3R-molybdenum sulfoselenide, H interstitial defect (H_i) by DFT-HSE06 -> (1+/0) CTL above the VBM 1.03 eV, (1+/0) CTL below the CBM 0.34 eV, (0/1-) CTL above the VBM 1.33 eV, (0/1-) CTL below the CBM 0.04 eV
U2BaS5 [I4/mcm, no. 140] by DFT-r2SCAN -> volume 24.5 Å³ per atom [lab value: U2BaS5 (P21/c): volume 23.27 Å³/atom (100 K, diffraction)]